With DD-RSH-CAM with spin-orbit coupling, we obtain for thorium oxide telluride (#129) (single point on the r2SCAN geometry) (remark: it relaxed far from the starting structure) a calculated Eg of 1.22 eV. When it is measured, the optical gap is 1.45 eV (at an unstated temperature, by optical absorption, on a single crystal). Calculations on sperrylite (platinum diarsenide) (single point on the r2SCAN geometry) with HSE06 with spin-orbit coupling yield a calculated Eg of 0.64 eV. As measured, it has a band gap of 0.8 eV (thermal gap). Calculations on aluminium antimonide (lattice parameters and atomic positions from r2SCAN+rVV10) with PBE0 yield a calculated Eg of 2.39 eV. In experiments on it, the band gap is 1.6 eV (300 K). Calculations on SrCrO4 (P21/c) (on the r2SCAN structure) with HISS yield a calculated Eg of 4.89 eV. As measured, it has an optical gap of 2.45 eV (taken as an indirect gap, at an unstated temperature, by optical absorption, on a single crystal). Calculations on Fe2B2O5 (P-1) (on the r2SCAN+U structure) with r2SCANh yield a calculated Eg of 2.48 eV. Experimentally, it has a band gap of 3.6 eV (absorption edge from diffuse reflectance). With B3LYP, we obtain for manganese selenophosphate (#148) (remark: it relaxed far from the starting structure) a calculated Eg of 2.97 eV. Experimentally, MnPSe3 (R-3) has an optical gap of 2.5 eV. Calculations on covellite CuS (P63/mmc) with PBE+D3 yield a calculated Eg of 0.00 eV. With r2SCAN, corrected for spin-orbit coupling, we obtain for Bi2Ge3O9 (#176) a calculated Eg of 3.56 eV. With r2SCAN+D4, we obtain for paraelectric antimony sulphoiodide a calculated Eg of 1.92 eV. In the lab, it shows a band gap of 1.89 eV (paraelectric orthorhombic Pnma, single crystal, 300 K, optical absorption spectroscopy). With r2SCANh, we obtain for Na2Be4(B2O5)(BO3)2 (#1) (single point on the r2SCAN geometry) a calculated Eg of 6.55 eV. Calculations on EuZn2P2 (#164) with r2SCAN+D4 yield a calculated Eg of 0.00 eV. Calculations on dysprosium gallium garnet (DyGG) with HSE06+D3 (remark: 4f levels left out) yield a calculated Eg of 5.45 eV. Calculations on matlockite-type strontium chloride fluoride (#129) with PBE yield a calculated Eg of 5.94 eV. Calculations on half-Heusler TiNiSn (F-43m) with HSE06 yield a calculated Eg of 0.61 eV. With r2SCAN0, we obtain for Zn2Mo3O8 (#186) a calculated Eg of 3.96 eV. As measured, Zn2Mo3O8 (P63mc) has a band gap of 1.75 eV (polar hexagonal A2Mo3O8 (kamiokite type), single crystal, optical transmittance). Calculations on SrCd2Sb2 (#164) (lattice parameters and atomic positions from r2SCAN+rVV10) with LAK yield a calculated Eg of 0.54 eV. Calculations on beta-dimagnesium silicide with HSEsol yield a calculated Eg of 0.50 eV. In experiments on it, the band gap is 0.77 eV (antifluorite, 0 K, indirect). With rVV10, we obtain for NaGe3P3 (#26) a calculated Eg of 0.96 eV. Measurements on it find an optical gap of 2.06 eV (at an unstated temperature, by diffuse reflectance). Calculations on holmium orthocobaltite (#62) (based on the r²SCAN + U crystal structure) with PBEsol with ACBN0's U's (remark: 4f levels left out) yield a calculated Eg of 1.37 eV. Calculations on InSb2S4Cl (C2/m) (on the r2SCAN+rVV10 structure) with G0W0 from PBE yield a calculated Eg of 2.22 eV. Experimentally, it has a band gap of 1.8 eV (UV-vis diffuse reflectance). Calculations on stannite Cu2ZnGeSe4 (I-42m) with r2SCAN+D3 yield a calculated Eg of 0.15 eV. When Cu2ZnGeSe4 (tetragonal) is measured, the band gap is 1.63 eV. With HISS, we obtain for Ba3Zr2S7 (#136) (lattice parameters and atomic positions from r2SCAN+rVV10) a calculated Eg of 1.95 eV. Experiment gives it a band gap of 1.28 eV (single crystal, 295 K, photoluminescence peak). With HSE06, we obtain for CsSmGeSe4 (#19) (remark: 4f levels left out) a calculated Eg of 2.65 eV. When CsSmGeSe4 (P212121) is measured, the band gap is 2.2 eV. With revPBE, we obtain for La4FeSb2Se10 (#57) a calculated Eg of 0.14 eV.